formula & symmetry & system & functional & remark & result & experiment \\
\hline
CaVP4O12 & C2/c, monoclinic & - & r2SCAN+U & - & shear modulus 30 GPa; Young's modulus 76 GPa & - \\
bismuth monotelluride & Fm-3m, cubic & (311) surface & r2SCAN+rVV10 & - & surface energy 0.25 J/m2 & - \\
orthorhombic strontium stannate & Pnma, orthorhombic & (112) surface & r²SCAN & - & surface energy 1.40 J/m2 & - \\
hafnium & Im-3m, cubic & - & r²SCAN & - & volume 22.2 Å³/atom & Hf (P63/mmc): volume = 22.38 Å³/atom (diffraction) \\
Sc2HfTaOs4 & P4/mmm, tetragonal & - & r²SCAN & - & volume 16.4 Å³/atom & - \\
RhSbSe & Pmn21 & - & r²SCAN & - & density 8.09 g/cm³; energy above competing phases 13 meV/atom; cohesive energy 4.13 eV/atom; states at Fermi level 0.06 per eV per atom & RhSbSe (pyrite type, P213): density = 8.56 g/cm³ (298 K, ordered, X-ray density) \\
BaSrGaNbO6 & F-43m & (110) surface & r²SCAN & - & ionization energy 6.23 eV & - \\
ZnTiN2 & Pna21 & - & r²SCAN & - & net moment 0.00 μB/atom & - \\
InSb3Te6 & P21/m, monoclinic & - & r2SCAN+rVV10 & - & shear modulus 8 GPa; Young's modulus 21 GPa & - \\
hexagonal lithium peroxide & - & - & HSE06 & - & calculated least direct gap 4.45 eV & optical gap = 3.0 eV (powder, 295 K, UV/Vis diffuse reflectance) \\
LaTe3 & Cmcm & - & r2SCAN+rVV10 & - & shear modulus 24 GPa; Young's modulus 60 GPa & - \\
gamma-sulfur & - & (10-1) surface & r2SCAN+rVV10 & - & surface energy 0.12 J/m2 & - \\
sodium manganese trifluoride & Pnma, orthorhombic & (001) surface & r2SCAN+U & - & surface energy 0.59 J/m2 & - \\
AlSi2C2N & P3m1 & temperature: 300, grain: 20 & r²SCAN & - & lattice thermal conductivity along c at 300 K by the Boltzmann equation in r2SCAN 174.81 W/(m K) & - \\
cobalt oxyhydroxide & Pnma, orthorhombic & - & r2SCAN+U & - & harmonic heat capacity per volume at 298 K by r2SCAN+U 3.00 MJ/(m³·K) & - \\
SrY3Te4 & R-3m, rhombohedral & - & r2SCAN+rVV10 & - & net moment 0.00 μB/atom & - \\
KSrBiTeO6 & P-1, triclinic & temperature: 300, bands: hse06, carriers: holes, doping: 19 & phonons at Γ and the response to a field (r2SCAN) & - & static permittivity, as AMSET was given it 25.3; polar phonon's effective energy 50 meV & - \\
LaAu2Zn3 & P6/mmm, hexagonal & - & r²SCAN & - & energy of formation -0.54 eV/atom & - \\
Rb2YScS4 & R-3m, rhombohedral & (01-18) surface & r²SCAN & - & ionization energy 4.61 eV & - \\
RaSiO3 & Pnma, orthorhombic & - & r²SCAN & - & shear modulus 26 GPa; Young's modulus 67 GPa & - \\
Cu2ZnGeTeS3 & Cm, monoclinic & - & strained cells' stresses (r2SCAN) & - & longitudinal modulus, as AMSET was given it 117 GPa & - \\
ordered WTe0.5Se1.5 & P-6m2, hexagonal & - & HSE06+D3 & - & energy of formation -0.49 eV/atom & - \\
LaNdO2(O2) & Cm & - & r²SCAN & - & Debye mean of the sound speeds 3.31 km/s; highest sound speed in any direction 6.18 km/s; lowest sound speed in any direction 2.65 km/s; acoustic impedance of a polycrystal 36.7 MRayl; least lattice thermal conductivity at 300 K by Cahill's model 0.94 W/(m K) & - \\
ZnInGeN3 & C2221 & (310) surface & r2SCAN+rVV10 & - & ionization energy 5.64 eV & - \\
bismuth oxide & C2/c, monoclinic & - & r2SCAN+rVV10 & - & change of the mean refractive index with pressure 46.08 10⁻³ per GPa; largest stress-optic coefficient 46.3 per TPa; largest acousto-optic figure of merit for longitudinal sound 127.10 10⁻¹⁵ s³/kg; largest Brillouin figure n⁷p²/ρv 1029.9 10⁻⁹ m² s/kg & - \\
VRu2Rh8Ir & I4/mmm, tetragonal & - & r²SCAN & - & volume 13.6 Å³/atom & - \\
TaIrSn & F-43m & - & DD-r2SCANH with spin-orbit coupling & - & calculated band gap 1.38 eV & optical gap = 2.4 eV (diffuse reflectance) \\
B1 yttrium monosulfide & - & - & r²SCAN & - & volume 21.1 Å³/atom & volume = 20.65 Å³/atom (diffraction) \\
vanadium monoxide & Pmmn, orthorhombic & temperature: 300 & Boltzmann equation in the hybrid HSE06 & without scattering by spins & mean lattice thermal conductivity at 300 K by the Boltzmann equation in HSE06 58.33 W/(m K); lattice thermal conductivity in its worst direction at 300 K by the Boltzmann equation in HSE06 49.38 W/(m K); ratio of the best direction's lattice thermal conductivity to the worst's at 300 K by the Boltzmann equation in HSE06 1.37 & - \\
LaOs2B2 & Fddd, orthorhombic & - & r²SCAN & - & calculated band gap 0.00 eV & - \\
CdSi7As2 & I-4m2, tetragonal & - & r2SCAN+rVV10 & - & net moment 0.00 μB/atom & - \\
Mg4SnAs2Se3 & I-4m2, tetragonal & - & HSE06 & - & calculated band gap 1.56 eV & - \\